Computed values

tetragonal Pd2CaP2 [I4/mmm] by r²SCAN => out-of-plane (c-axis) ρλ product 9.624 10⁻¹⁶ Ω m²
Rh [Fm-3m] by PET-OMAD-S (machine-learned potential) => GH 177.8 GPa, VRH-averaged elastic modulus E 438.9 GPa, C11 472.7 GPa, C12 176.0 GPa, C44 200.7 GPa, Poisson's ratio νH in the Hill approximation 0.234; vs experiment: shear modulus 150 GPa (fcc), Young's modulus 379 GPa (fcc), C11 413 GPa (fcc, 300 K), C12 193.5 GPa (single crystal, 300 K), C44 184 GPa (single crystal), Poisson's ratio 0.26 (fcc, 298 K, annealed)